Calculated properties

ordered SrSe0.25Te0.75 [No. 65] (+1.2% axial strain in the [100] direction) was studied in PBEsol+D3, where its hole mass (harmonic mean over directions) equals 0.374 m_e.
Within PBEsol, Na2NiO2 [No. 71] (ε_biax = -1.5% in the (100) plane, all other strains zero) is found to have a mean electron effective mass of 1.17 m_e.
Within r2SCAN, orthorhombic LaTiO3 [No. 62] (-1.6% axial strain in the [001] direction) is found to have a longest distance from O to its first shell of neighbours of 2.013 Å and a mean transverse strain of 0.593 %.
Ag3Cu3Sn2 [R3m] was studied in r2SCAN, where its lattice constant a equals 4.536 Å, its lattice constant c equals 22.28 Å, its density equals 9.435 g/cm³, its mean distance to the nearest neighbour equals 2.724 Å, its shortest distance from Ag to its first shell of neighbours equals 2.672 Å and its longest distance from Ag to its first shell of neighbours equals 3.337 Å.
Zr2TiWSi4 [No. 6] ((001) plane strained biaxially by +2.25%) was studied in SCAN, where its density of states within about 0.2 eV of the Fermi level equals 0.536 states/eV per atom.
Al3TeSe2 [No. 12] was studied in PET-OMat-S+D3(BJ) (machine-learned potential), where its formation energy equals -0.5 eV/atom.
Within r2SCAN+D3(BJ), Ga4BP5 [No. 160] is found to have a volume of 18 Å³/atom.
Within PBEsol, UPdSb2 [P4/nmm] is found to have a density of states within about 0.4 eV of the Fermi level of 1.773 states/eV per atom and a largest spin moment on one atom of 1.787 μB.
Within rMS-RPBEl, CGe13Si2 [No. 156] ((0001) plane strained biaxially by -1%) is found to have a density of states within about 0.4 eV of the Fermi level of 0.060 states/eV per atom.
AlSnO3 [No. 162] was studied in HSE06, where its calculated smallest direct gap equals 3.468 eV.
ZnIn3AsTe4 [P1] was studied in PBEsol, where its formation energy equals -0.3 eV/atom.
Within rigid-ion Morse (force field), MnCr2SnO6 [No. 146] is found to have an elastic constant C44 of 95.09 GPa, a Poisson's ratio (Hill average) of 0.290, a longitudinal speed of sound in a polycrystal of 7.391 km/s, a transverse speed of sound in a polycrystal of 4.022 km/s and an elastic Debye temperature of 603.4 K.
Cr3Cu7 [C2/m] was studied in PBEsol (remark: not the ground state), where its net magnetic moment equals 0.4 μB/atom.
CuNb2O6 [No. 136] was studied in HSE06, where its volume equals 11 Å³/atom. Experiment gives CuNb2O6 (Pbcn) a volume of 11.26 Å³/atom (diffraction).
Within LDA, LaLuAl2O6 [R32] is found to have a volume of 10 Å³/atom.
Within PBEsol, Al3In3P2N3Sb [No. 25] is found to have a volume of 18 Å³/atom.
Within LDA, V2Pt2Se5Te3 [P3m1] (no spin) is found to have a density of states within about 0.4 eV of the Fermi level of 0.696 states/eV per atom.
Within EAM (force field), TiW2TaCo8 [P3m1] (remark: without LO-TO splitting) is found to have a highest zone-center phonon frequency of 412 cm-1.
Within rev-vdW-DF2, ReSSe [No. 156] is found to have a density of states within about 0.2 eV of the Fermi level of 0.887 states/eV per atom, a shear modulus (Hill average) of 18.89 GPa, a Young's modulus (Hill average) of 49.09 GPa, an elastic constant C11 of 78.91 GPa, an elastic constant C12 of 10.17 GPa and an elastic constant C13 of 32.97 GPa.
BaSbAs2 [No. 12] was studied in HSE06, where its calculated band gap equals 0.0 eV.
Within PBEsol+DMFT, Mn3AlTe6 [No. 6] (at p = 4.5 GPa) is found to have a largest lasting moment of a d shell in the paramagnet of 3.449 μB and a largest instantaneous moment of a d shell of 3.616 μB.
BaCu2P2 [No. 129] ((001) plane strained biaxially by +1.5%) was studied in PBEsol (remark: doubtful), where its energy relative to the unstrained cell equals 3.289 meV/atom.
Li2MgSnSe4 [No. 82] was studied in MACE-MPA-0 (machine-learned potential), where its elastic constant C44 equals 20.67 GPa, its Poisson's ratio (Hill average) equals 0.283, its longitudinal speed of sound in a polycrystal equals 3.497 km/s, its transverse speed of sound in a polycrystal equals 1.925 km/s and its elastic Debye temperature equals 214.2 K.
β-Ge3N4 [No. 176] was studied in r2SCAN, where its volume equals 12 Å³/atom.
Within PBEsol, Ti3Co4 [No. 139] is found to have a volume of 13 Å³/atom.
Within vdW-DF-cx, ScPt2Zn [No. 123] is found to have a density of states within about 0.2 eV of the Fermi level of 0.278 states/eV per atom.
Within PET-OMat-S (machine-learned potential), Cr4Cu2CN [Pmm2] (-1.5% uniaxial strain along [001]) is found to have a volume of 11 Å³/atom.
Within LDA, Si3Ge2Sn [No. 119] (remark: doubtful: the gap is so narrow that the bands may be crossed or inverted) is found to have a calculated band gap of 0.1 eV.
Within MS1, Fe2GaC [No. 194] (remark: not the ground state) is found to have a formation energy of 0.1 eV/atom.
BaTiO3 [Amm2] was studied in HSE06, where its calculated smallest direct gap equals 4.377 eV. When BaTiO3 (tetragonal, P4mm) is measured, the smallest direct gap is 3.05 eV (single crystal, 298 K, from k^2 extrapolation, optical absorption edge).
TiTa2Mo5 [No. 139] was studied in LDA (remark: doubtful: it includes the strain energy of another functional's geometry), where its formation energy equals -0.1 eV/atom.
C2F6Te [No. 11] was studied in GW (G0W0 from HSE06), where its calculated smallest direct gap equals 5.652 eV.